Simulation summary

We ran PBE on hexagonal MgCuO2 (P-6m2, #187) (remark: without LO-TO splitting) and found that its ω<sub>max</sub>(Γ) is 522 1/cm.
We ran PBEsol on α-titanium (P6<sub>3</sub>/mmc) (+0.75% uniaxial strain along [0001]) (remark: without LO-TO splitting) and found that its ω<sub>max</sub>(Γ) is 185 1/cm.
We ran LDA on VS2 (P-3m1) (+3.6% biaxial strain in the (0001) plane, other dimensions held) (remark: without LO-TO splitting) and found that its ω<sub>max</sub>(Γ) is 411 1/cm. Experiment gives unstrained VS2 (P-3m1) a highest zone-centre phonon of 390 cm⁻¹ (powder, 5 K, far-infrared absorption in a CsI pellet).
We ran rev-vdW-DF2 on an ultrathin sheet of SnS<sub>2</sub> (tin disulfide) (remark: without LO-TO splitting) and found that its ω<sub>max</sub>(Γ) is 340 1/cm.
When In<sub>4</sub>GaN<sub>3</sub>As<sub>2</sub> (R3m) is calculated with PET-MAD-S 1.6 (machine-learned potential) (remark: without LO-TO splitting), the ω<sub>max</sub>(Γ) is 619 1/cm.
We ran SevenNet-0 (machine-learned potential) on fluorite-type cobalt disilicide (+2% uniaxial strain along [111]) (remark: without LO-TO splitting) and found that its ω<sub>max</sub>(Γ) is 324 1/cm.
We ran SevenNet-l3i5 (machine-learned potential) on Zr<sub>2</sub>WVO<sub>8</sub> (zirconium tungsten vanadium oxide) (Cmmm) (remark: without LO-TO splitting) and found that its ω<sub>max</sub>(Γ) is 788 1/cm.
When AuInCr<sub>4</sub>Se<sub>8</sub> (gold indium chromium selenide) (F-43m) is calculated with MACE-MPA-0 (machine-learned potential) (remark: without LO-TO splitting), the ω<sub>max</sub>(Γ) is 256 1/cm.
When ordered HgS<sub>0.6</sub>Se<sub>0.4</sub> (R3m) is calculated with Stillinger-Weber (force field) (remark: without LO-TO splitting), the ω<sub>max</sub>(Γ) is 343 1/cm.
We ran PBEsol on B1 lanthanum arsenide (at 2 GPa) (remark: without LO-TO splitting) and found that its ω<sub>max</sub>(Γ) is 138 1/cm.
We ran PBEsol on NiAs-type chromium antimonide (at 10 GPa) (remark: without LO-TO splitting) and found that its ω<sub>max</sub>(Γ) is 305 1/cm.
We ran PET-OMat-S (machine-learned potential) on Li<sub>2</sub>PbNP (P4/mmm) (remark: without LO-TO splitting) and found that its ω<sub>max</sub>(Γ) is 576 1/cm.
When Ti3NiSi8 (Pm-3m) is calculated with PET-OMat-S (machine-learned potential) (remark: without LO-TO splitting), the ω<sub>max</sub>(Γ) is 395 1/cm.
We ran PET-OMAD-S (machine-learned potential) on PbSi<sub>5</sub>Ge<sub>5</sub>C (Cm) (remark: without LO-TO splitting) and found that its ω<sub>max</sub>(Γ) is 765 1/cm.
When GaAl2Sb3 (I-4m2) (-1% uniaxial strain along [001]) is calculated with PBEsol (remark: without LO-TO splitting), the ω<sub>max</sub>(Γ) is 333 1/cm.
When Sr<sub>2</sub>AlNbO<sub>6</sub> (strontium aluminum niobate) (P4/mmm) is calculated with MACE-MPA-0 (machine-learned potential) (remark: without LO-TO splitting), the ω<sub>max</sub>(Γ) is 695 1/cm.